Simulation summary

An In atom (bonded to 6 O; 3.42 Å from the defect) at an O vacancy holding one H (charge -1; as H on metal; the missing O was bonded to 3 In and 1 Zn; nearest metals In at 1.8 Å, In at 2.0 Å, Zn at 2.1 Å, In at 3.2 Å and In at 3.4 Å) in In-Zn-O in the amorphous phase (In:Zn at. ratio 2:1) was studied in r2SCAN (remark: not checked against measurements; a learned potential made the glass; it may ionize in a larger cell; metals trap two of the electrons, and in HSE06 such forms are almost never as stable as charge +1; includes a lasting rearrangement of the glass; without the cell's charged background, about 0.2 eV higher per unit of positive charge; with the core hole its sign may differ), where its ΔEB(In 1s, initial state) with respect to the pristine-film In average equals -0.01 eV and its initial-state chemical shift of the In 1s XPS binding energy from the same atom's defect-free value equals -0.05 eV.
polar orthorhombic Hf0.5Zr0.5O2 (S.G. 29, Pca21), 1.56% O site vacancies, uncompensated (film orientation (111), biaxial strain -2%, alloy model: one Hf16Zr16O63 SQS, domain state: single, tensor axes: 1 = long axis, 3 = P direction from the fluorite reference) was studied in r2SCAN (remark: not checked against measurements), where its elastic constant C44 equals 93 GPa, its elastic constant C55 equals 97 GPa and its elastic constant C66 equals 137 GPa.
Within rev-vdW-DF2, the reaction Me-amd* + CH3CH2OH* → HMe-amd* + CH3CH2O* on Rh(111) (HMe-amd: N,N'-dimethylacetamidine, Me-amd: N,N'-dimethylacetamidinate) (remark: not checked against measurements) is found to have a reaction energy with each species adsorbed separately of -0.19 eV.
Within HSE06 on r²SCAN geometries, a Zn atom (bonded to 4 O and 1 H; to 5 O without the defect; 1.95 Å from the defect) at an O vacancy holding one H (charge +1; as H on metal; the missing O was bonded to 1 In, 1 Ga and 1 Zn; nearest metals In at 1.8 Å, Zn at 2.5 Å, Ga at 2.6 Å, In at 3.2 Å and Zn at 3.4 Å) in a-InGaZnO (In:Ga:Zn = 1:1:4) (remark: such values missed their lab check; a learned potential made the glass) is found to have a ⁶⁷Zn quadrupolar coupling constant C_Q of -15.4 MHz.
The reaction O-H* + MoO2Cl2 → O-MoOCl2(OH)* on a-HfO2 (6.7 OH/nm²) (10 Pa gas pressure, 1.19 nm² cell) was studied in transition-state theory on rev-vdW-DF2//r²SCAN+rVV10 (remark: this method missed its lab check on sticking probabilities; a higher saddle may lie on the way; one patch of a glass that a learned potential made; with estimated vibrations), where its log10 of the first-order rate constant for reaction of the adsorbed species, in s⁻¹, at 250 °C equals 10.5.
Within HISS, interstitial hydrogen near the interface between amorphous Al2O3 and the underlying amorphous SiO2 (2.1 Å from interface 1 in a-Al2O3, bonded to 1 O for q = +1 and to 2 Al for q = -1) (remark: one site in one model; its depth differs with its charge; the same calculation in HSE06 missed its lab check) is found to have a disproportionation energy U_eff for 2 D^q → D^(q+1) + D^(q−1), q = 0 of -3.05 eV.
An Al atom occupying a B lattice site in BN [F-43m] (BTE-RTA at 300 K, neutral defect density of 1e20 cm^-3) was studied in HSE06 (partly with r²SCAN force constants) + T-matrix and Boltzmann transport (remark: the same calculation in r2SCAN missed its lab check), where its frequency below which phonons contribute 50% of κL equals 6.6 THz and its phonon MFP Λ at κ_cum/κL = 50% equals 480 nm.
BO* → B* + O* on Mo(111) was studied in harmonic transition-state theory on optB88-vdW//rev-vdW-DF2 (remark: the same calculation in rev-vdW-DF2 missed its lab check on barriers), where its log10(kf/s⁻¹) at 200 °C equals 3.0, its log10(kf/s⁻¹) at 300 °C equals 4.7, its log10(kf/s⁻¹) at 400 °C equals 5.8 and its 300 °C reverse rate constant per site at unit coverages, log10(k/s⁻¹) equals 7.5.
wurtzite GaN with B on 4.17% of the cation sites ((0001) film at -2% biaxial strain, one quasi-random Ga46B2N48 cell) was studied in r²SCAN+rVV10, where its crystal volume per cation-sublattice site equals 21.40 Å³, its c/a ratio equals 1.679, its internal parameter u averaged over the cell equals 0.3715 and its σin-plane, mean (+ tensile, − compressive) equals -10.0 GPa.
Within HSE06, a Si antisite on the N site complexed with a N vacancy in β-Si3N4 (charge -3, spin 1/2, on the N site with 3 Si at a mean 1.74 Å and the N site with 3 Si at a mean 1.74 Å, about C1 symmetry, nucleus: Si with 4 N at 1.71 to 1.75 Å, 3.23 Å from the atom with the most spin) is found to have an integrated spin magnetization in the atom's Voronoi volume of 0.017 electrons, a PAW-sphere s spin population of the atom of 0.005 electrons, an atomic p spin population ρp (PAW sphere) of 0.007 electrons and a d-orbital spin population in the atom's PAW sphere of 0.002 electrons.
An O atom (bonded to 2 In and 2 Zn; 3.12 Å from the defect) at an O vacancy (charge +2; the missing O was bonded to 2 In and 2 Zn; nearest metals Zn at 2.0 Å, In at 2.4 Å, In at 2.4 Å, Zn at 3.0 Å and Ga at 3.4 Å) in a-InGaZnO (In:Ga:Zn = 1:1:2) was studied in LAK on r²SCAN geometries (remark: such values missed their lab check; a learned potential made the glass; includes a lasting rearrangement of the glass), where its nuclear quadrupole coupling constant C_Q of ¹⁷O equals -2.90 MHz.
the gas-phase ion-pair formation e⁻ + Mo(Me-amd) → Mo⁺ + Me-amd⁻ + e⁻ (Me-amd: N,N'-dimethylacetamidinato) was studied in r²SCAN-D4//ωB97X-D3(BJ) (remark: not checked against measurements), where its thermochemical threshold at 0 K equals 8.39 eV.
One HF molecule in SiCO glass without hydrogen (carbon content 9 at.%, represented by Si42C10O64) (lowest-energy site in one cell, centered 2.59 Å from the nearest atom of the pristine glass, shortest contact H–O 1.68 Å) was studied in r²SCAN+rVV10 (remark: not checked against measurements; the glass is a bond-switching model; for the intact gas, which may also react with the glass), where its solution energy E_sol (gas-phase reference, negative = bound) equals -0.56 eV and its zero-point correction to the dissolution energy equals 0.07 eV.
NbI5 [P-1] was studied in rev-vdW-DF2 (remark: has imaginary modes), where its volume per atom equals 38.8 Å^3/atom. As measured, NbI5 (P-1) has a volume of 37.95 Å³/atom (diffraction).
Within r2SCAN, wurtzite GaN alloyed with Sr and Ge at 12.5% and 12.5% of the cation sites, respectively (unstressed single-domain crystal, disorder represented by a single Ga36Sr6Ge6N48 quasirandom cell) (remark: not checked against measurements) is found to have a piezoelectric constant e33 of 0.63 C/m², a piezoelectric constant e31 of -0.29 C/m², a piezoelectric constant e15 of -0.29 C/m² and a piezoelectric modulus e31,f of a laterally clamped film of -0.49 C/m².
H in an interstitial position in α-GaN (defect charge +1, concentration 1e20 cm⁻³, carrier-phonon scattering not included) was studied in HSE06 (partly with r²SCAN force constants) + T-matrix and Boltzmann transport (remark: the same calculation in r2SCAN missed its lab check on dopants that give free carriers; the defect's scattering is probably a little low; rough, as an atom is too loosely held to be harmonic), where its average phonon-defect scattering rate at 1 THz due to force-constant changes only equals 0.63 ns⁻¹, its average phonon-defect scattering rate at 1.5 THz due to force-constant changes only equals 4.7 ns⁻¹, its average phonon-defect scattering rate at 2 THz due to force-constant changes only equals 28 ns⁻¹, its average phonon-defect scattering rate at 3 THz due to force-constant changes only equals 180 ns⁻¹, its average phonon-defect scattering rate at 4 THz due to force-constant changes only equals 76 ns⁻¹ and its average phonon-defect scattering rate at 6 THz due to force-constant changes only equals 57 ns⁻¹.
The reaction Si-H* + MoO2Cl2 → Si-MoO2Cl* + HCl (ligand exchange on a hydrogen-ended surface) on H-passivated Si(110), one H per top Si (lateral cell area of 1.25 nm²) was studied in HSE06-D3(BJ)//r²SCAN+rVV10 (remark: not checked against measurements), where its pre-reaction adsorption energy, negative when bound equals -0.49 eV, its reaction energy ΔE, separated reactants → separated products equals 0.48 eV, its reaction energy from separated reactants to adsorbed products, before desorption equals 0.28 eV and its desorption energy of the volatile product equals 0.19 eV.
A full inhibitor layer of 3-hexyne (bound by hexyne → C6H9* + ½ H2) on bare Ru(0001) surface (1.57 nm² surface unit cell, packing density 3.2 molecules/nm²) was studied in optB88-vdW//r²SCAN+rVV10 (remark: r2SCAN+rVV10 missed its lab check on layers' densities and losses), where its average reaction energy per molecule equals -2.32 eV and its re-adsorption reaction energy of the least strongly bound molecule equals -1.17 eV.
Within PBEsol on r²SCAN geometries, a Pt atom occupying a Si lattice site in NiSi [Pnma] (element-rich limits at μi = μi(pure element) or where a vacancy formation energy reaches zero, other compounds neglected) (remark: not checked against measurements; may not be converged with the cell's size) is found to have an E_sol(Pt), Ni-rich, μ_Pt = E_bulk(Pt) of 0.32 eV and an E_sol(Pt), Si-rich, μ_Pt = E_bulk(Pt) of 1.51 eV.
AlHF2 on the Al-terminated (110) surface of Al3Ta was studied in detailed balance with unit sticking on RPBE//rev-vdW-DF2 (remark: the same calculation in rev-vdW-DF2 missed its lab check on binding energies), where its base-10 logarithm of the desorption rate constant in s⁻¹ at 200 °C equals 1.5, its base-10 logarithm of the desorption rate constant in s⁻¹ at 300 °C equals 4.2 and its base-10 logarithm of the desorption rate constant in s⁻¹ at 400 °C equals 6.1.
zinc blende GaN with Hf on 18.8% of the cation sites and compensating vacancies on 6.25% of the cation sites (stress-free, one quasi-random Ga36Hf9N48 cell) was studied in r2SCAN (remark: not checked against measurements), where its energy relative to the wurtzite phase equals 49.7 meV per formula unit.
Within LDA, Hf0.5Zr0.5O2 (polar orthorhombic Pca2₁) doped with Yb on 12.5% of the cation sublattice and charge-balanced by vacancies on 3.12% of O sites (unstressed, one Hf14Zr14Yb4O62 SQS, uniform polarization inversion, SA-type oxygen displacement across the cation planes, Pbcm structure on the path) (remark: not checked against measurements) is found to have a barrier height for polarization switching of 166.8 meV per formula unit, an energy offset of the reversed-polarization state from the starting state, without dopant migration of 16.4 meV per formula unit and a half the switched polarization along c of 75.4 μC/cm².
Within r²SCAN+rVV10, initially clean amorphous InGaZnO4 with 12.0 adsorbed H atoms per nm² (A = 1.16 nm² per surface cell) (remark: a rebuilt layer, which a real surface needn't reach; from a provisional projection; one patch of a glass that a learned potential made) is found to have a mean ICOHP in the starting surface of the zinc–oxygen back bonds that remain intact, surface Zn subsequently bonded to 1 added H of -2.02 eV and a post-modification mean ICOHP of surviving back bonds to O at surface Zn bonded to 1 added H of -1.81 eV.
An In atom occupying a Ga lattice site in β-Ga2O3 (1 × 10²⁰ charge-neutral defects per cm³ on octahedral gallium sites) was studied in PBEsol (partly with r²SCAN force constants) + T-matrix and Boltzmann transport (remark: the same calculation in r2SCAN missed its lab check; the longest shear waves are probably too slow), where its average phonon-defect scattering rate at 1 THz due to force-constant changes only equals 0.079 ns⁻¹.